{"compound": "Cd6BeCoCr16S32", "space_group": "P3m1, No. 156", "method": "DFT (r2SCAN)", "volume [Å³ per atom]": 19}
{"compound": "Sr3PbO", "space_group": "P63/mmc, No. 194", "method": "DFT (r2SCAN)", "volume [Å³ per atom]": 28, "experiment": "Sr3PbO (Pm-3m): volume = 27.32 Å³/atom (diffraction)"}